{"compound": "MnPd3Ge2", "space_group": "Pnma", "system": "(111) surface", "method": "DFT-r2SCAN", "surface formation energy [J/m^2]": 1.2}
{"compound": "Co₅O₈", "space_group": "F-43m, No. 216", "method": "DFT-r2SCAN", "cell volume per atom [Å^3/atom]": 10}
{"compound": "CaZnSn", "space_group": "P63/mmc", "method": "DFT-r2SCAN", "computed electronic band gap [eV]": 0.0}
{"compound": "Y2B4C", "space_group": "Immm", "method": "DFT-r2SCAN", "cell volume per atom [Å^3/atom]": 12}
{"compound": "ordered InAs₀.₇₅P₀.₂₅", "space_group": "P-43m, No. 215", "method": "DFT-HSE06", "computed smallest direct gap [eV]": 0.66, "bandgap calculated with spin–orbit coupling (SOC) [eV]": 0.55}
{"compound": "HfTeSe₄", "space_group": "P2/m, No. 10", "method": "G₀W₀@r²SCAN", "computed G₀W₀ quasiparticle band gap [eV]": 1.32}
{"compound": "Sr24MnIr7O48", "space_group": "P-1", "method": "DFT-r2SCAN", "remark": "the magnetic order is undecided", "maximum on-site magnetic moment [μ_B]": 2.23, "volume magnetization μ0M [T]": 0.06, "lowest energy among non-FM spin configurations, referenced to FM [meV per magnetic atom]": -12}
{"compound": "SrGa2B2O7", "space_group": "Cmcm", "method": "DFT-HSE06", "computed electronic band gap [eV]": 6.0}
{"compound": "Sc3Zr2N4", "space_group": "R-3m", "method": "DFT-r2SCAN", "magnetization M [Bohr magnetons per atom]": 0.0}
{"compound": "ordered Rb₀.₂₅K₀.₇₅Li₃SiO₄", "space_group": "I4/m, No. 87", "method": "DD-r²SCANH with spin-orbit coupling", "Eg^dir − Eg (DD-r2SCANH) [eV]": 0.14}
{"compound": "Rh17S15", "space_group": "Pm-3m", "system": "interstitial C", "method": "DFT-r2SCAN", "binding energy Eb of one inserted C atom [eV]": -2.39, "effective volume of one added carbon atom [Å3]": 12.1, "change in total cell magnetisation on addition of one carbon atom [μ_B]": 0.00}
{"compound": "ordered Sc₀.₂₅In₀.₇₅N", "space_group": "Cm, No. 8", "method": "r²SCAN+rVV10", "mass per unit volume [g/cc]": 6.10, "energy relative to competing phases [meV per atom]": 88, "cohesive energy (E_coh) [eV atom⁻¹]": 4.51}
{"compound": "SbTe2F6", "space_group": "P-1", "method": "r²SCAN+rVV10", "mass per unit volume [g/cc]": 4.90, "energy relative to competing phases [meV per atom]": 54, "cohesive energy (E_coh) [eV atom⁻¹]": 3.47}
{"compound": "OsTe₂", "space_group": "Pa-3, No. 205", "method": "DFT-r2SCAN", "cell volume per atom [Å^3/atom]": 22, "expt.": "volume = 21.81 Å³/atom (diffraction)"}
{"compound": "Ca₃Ga₂O₆(100) surface", "space_group": "Pc, No. 7", "method": "DFT-r2SCAN", "surface formation energy [J/m^2]": 0.7}
{"compound": "Bi₂Sn₂Te₅", "space_group": "P-3m1, No. 164", "method": "r²SCAN+rVV10", "cell volume per atom [Å^3/atom]": 34}
{"compound": "ordered CuGaTe₁.₅Se₀.₅", "space_group": "C2, No. 5", "method": "r²SCAN+rVV10", "mass per unit volume [g/cc]": 5.93, "energy relative to competing phases [meV per atom]": 12, "cohesive energy (E_coh) [eV atom⁻¹]": 3.44}
{"compound": "Mg₁₅PbB₁₄₄N₁₆", "space_group": "R3m, No. 160", "method": "DFT-HSE06", "bandgap calculated with spin–orbit coupling (SOC) [eV]": 2.01}
{"compound": "Nd₃Au₃Bi₄", "space_group": "I-43d, No. 220", "method": "HSE06+D3", "remark": "4f levels left out", "computed electronic band gap [eV]": 0.8}
{"compound": "BiGaTeO₆(0001) surface", "space_group": "P312, No. 149", "method": "HSE06, as a correction to r²SCAN", "HSE06 electron affinity [eV]": 2.18, "IP (HSE06) [eV]": 5.81}
{"compound": "Cu₂SnTe₂Se", "space_group": "Imm2, No. 44", "method": "r²SCAN+rVV10", "bulk elastic modulus [GPa]": 58}
{"compound": "Ti3NbIr2", "space_group": "P4mm", "method": "DFT-r2SCAN", "surface energy of the most stable facet and termination [J/m^2]": 2.26, "work function ϕ of the energetically favoured termination of the easiest-to-form crystal face [eV]": 4.17}
{"compound": "Zn₃BeS₄", "space_group": "R3m, No. 160", "system": "Ge at the S position", "method": "the study of a defect (r²SCAN, against HSE06's band edges)", "defect formation energy (DFE) with EF at the center of the band gap, under defect-favoring growth conditions [eV]": 2.57}
{"compound": "Sc6SeO12", "space_group": "R-3", "method": "DFT-HSE06", "computed smallest direct gap [eV]": 4.55, "bandgap calculated with spin–orbit coupling (SOC) [eV]": 4.55}
{"compound": "wurtz-stannite Li₂CdSnS₄", "method": "DFT-HSE06", "computed smallest direct gap [eV]": 3.07, "bandgap calculated with spin–orbit coupling (SOC) [eV]": 3.05, "expt.": "band gap = 3.26 eV (powder, diffuse reflectance), band gap = 3.26 eV (orthorhombic)"}
{"compound": "CeNiCu(20-1) surface", "space_group": "C2/m, No. 12", "method": "RPBE", "adsorption energy of atomic oxygen at the GGA-RPBE level [eV]": -2.24, "E_ads of CO (RPBE) [eV]": -1.38, "RPBE adsorption energy of O relative to that of CO [eV]": -0.86}
{"compound": "MgPt₆Cu", "space_group": "Fm-3m, No. 225", "method": "DFT-r2SCAN", "modulus of elasticity in shear [GPa]": 78, "elastic modulus [GPa]": 209}
{"compound": "SrGaSn", "space_group": "P6₃/mmc, No. 194", "method": "DFT-r2SCAN", "enthalpy of formation [eV atom⁻¹]": -0.6}
{"compound": "Na2BeSiO4", "space_group": "Pca21", "method": "DFT-r2SCAN", "modulus of elasticity in shear [GPa]": 62, "elastic modulus [GPa]": 154}
{"compound": "NiAs-type AlAs(21-30) surface", "space_group": "P6₃/mmc, No. 194", "method": "DFT-r2SCAN", "surface formation energy [J/m^2]": 0.6}
{"compound": "CuHg2GaSe4", "space_group": "I-4", "system": "(102) surface", "method": "r²SCAN+rVV10", "surface formation energy [J/m^2]": 0.4}
{"compound": "HfW₁₅Ru₄₈", "space_group": "Fmm2, No. 42", "system": "isolated Hf impurity", "method": "DFT-r2SCAN", "dissolution energy of the dopant [eV]": -0.30, "enthalpy of solution of the dopant at saturation [eV]": 1.37, "ΔV per solute atom [Å3]": 4.3, "binding energy E_bind between a dopant atom and a vacancy [eV]": 0.37}